Stillinger-Weber (force field) gives ordered ZnS0.8Te0.2 [R3m] an elastic stiffness c44 of 25.20 GPa, an isotropic Poisson ratio (VRH) of 0.352, a polycrystalline longitudinal elastic wave velocity vl of 5.863 km s⁻¹, a vt (polycrystal) of 2.804 km s⁻¹ and a Debye temperature from elastic wave velocities of 336.1 K. r2SCAN predicts that LuPb2AsS6 [P4/mmm] has a cell volume per atom of 24.6 Å³/atom. WC gives Al3AsSb2 [P3m1] an effective mass of electrons of 0.09 m_0. rev-vdW-DF2 predicts that Pb8SSe5Te2 [Pm] (remark: doubtful: the gap is so narrow that the bands may be inverted) has an effective mass of electrons of 0.17 m_0. PBE gives chalcopyrite ZnGeAs2 a cell volume per atom of 23.5 Å³/atom. In experiments on it, the volume is 22.40 Å³/atom (diffraction). PBE gives CoNiAl [Cm] (+1% equibiaxial strain in (001)) a DOS within ~0.2 eV of EF of 0.896 states/eV per atom, a spin polarization around the Fermi energy of -35.40 %, a highest spin moment of any atom of 0.663 μB, an E_strain of 1.595 meV/atom and a half-trace of the in-plane stress tensor (compression negative) of 2.510 GPa. PBE gives LaBi2ScO6 [R3] an effective mass of electrons of 0.97 m_0. r2SCAN gives HfZr2SiO8 [Pmmm] a cell volume per atom of 11.6 Å³/atom. r2SCAN+D3(BJ) predicts that TaSn3Se8 [P2/m] has a d_min(Sn–first shell) of 2.687 angstrom and a longest Sn bond length in the first coordination shell of 2.768 angstrom. PET-MAD-S 1.6 (machine-learned potential) gives CdZn2Se3 [P3m1] (+0.5% uniaxial strain parallel to [11-20]) a cell volume per atom of 24.8 Å³/atom. PBE gives TiMoCN [P3m1] (-0.5% uniaxial strain parallel to [0001]) an average strain perpendicular to the loading direction of 0.192 %. PBE predicts that Hg2SSe [P3m1] (-2.25% biaxial strain in the (0001) plane) has a lattice parameter a of 4.238 angstrom, a cell length c of 7.236 angstrom, a density of 7.556 g/cm^3, a mean nearest-neighbor separation of 2.607 angstrom, a d_min(Se–first shell) of 2.673 angstrom and a longest Se bond length in the first coordination shell of 2.698 angstrom. PBE gives pyrochlore Pb2Ta2O7 [Fd-3m] (pressurized to 12 GPa) an effective mass of electrons of 0.96 m_0. r2SCAN gives BaPbZr2O6 [Amm2] (at 3 GPa) a cell volume per atom of 14.5 Å³/atom. PBE predicts that Ir2PtNiSi4 [Pm] (+1.5% uniaxial strain parallel to [001]) has a DOS within ~0.2 eV of EF of 0.259 states/eV per atom, an E_strain of 1.904 meV/atom and a uniaxial stress (tension positive) of 2.843 GPa. PBE predicts that Sn2P [I41/amd] has a cell volume per atom of 24.6 Å³/atom. MACE-MPA-0 (machine-learned potential) gives YNi2Si2 [I4/mmm] (+1.5% equibiaxial strain in (001)) a cell volume per atom of 15.5 Å³/atom. Measurements on unstrained YNi2Si2 (I4/mmm) find a volume of 14.97 Å³/atom (diffraction). PBE+D3(BJ) gives LiAuI4 [P21/c] (+0.5% equibiaxial strain in (001)) a theoretical E_gap of 0.51 eV. PBE gives Cd2SeS [P-4m2] (+0.75% biaxial strain in the (001) plane) a lattice parameter a of 4.309 angstrom, a cell length c of 5.986 angstrom, a density of 5.017 g/cm^3, a mean nearest-neighbor separation of 2.603 angstrom, a d_min(Se–first shell) of 2.665 angstrom and a longest Se bond length in the first coordination shell of 2.665 angstrom. PBEsol gives CdF2 [P42/mnm] an elastic stiffness c44 of 18.66 GPa. PW91 predicts that A15 Mo3Ga (+1.5% equibiaxial strain in (001)) has a theoretical E_gap of 0.00 eV. As measured, unstrained Mo3Ga (A15, Pm-3n) has a band gap of 0 eV (a metal, no gap). PET-OMAD-S (machine-learned potential) gives TiGeSi2O8 [P3m1] (pressurized to 15 GPa) a cell volume per atom of 17.7 Å³/atom. r2SCAN+rVV10 predicts that Ag2TaNbO6 [R3] has a theoretical minimum direct band gap of 2.367 eV. LDA predicts that KCuTiN2 [P-4m2] (+0.5% equibiaxial strain in (001)) (remark: doubtful) has a half-trace of the in-plane stress tensor (compression negative) of 1.442 GPa.